Simulation summary

compound; space group; method; remark; result; experiment
Ca2Tb3GeSi2; No. 63; DFT-r2SCAN; 4f moments left out; "largest atomic magnetic moment 0.07 μ_B; magnetization 0.05 T; abs((N_↑ − N_↓)/(N_↑ + N_↓)) at EF 14 %; energy advantage of parallel spin alignment over the best alternative arrangement 27 meV per magnetic atom"; -
tin(II) bromide; No. 58; DFT-HSE06; -; computed band gap 2.15 eV; SnBr2 (Pnma): band gap = 3.5 eV (single crystal, 300 K, optical absorption)
PtCd3Zn; No. 166; DFT-r2SCAN; -; "ρ_calc 8.76 g/cc; energy above the convex hull of competing phases 32 meV per atom; energy of cohesion 2.33 eV atom⁻¹; N(EF) 0.22 per eV per atom"; -
Lu3YTeSe5; Cm; DFT-HSE06; -; computed direct band gap 2.14 eV; -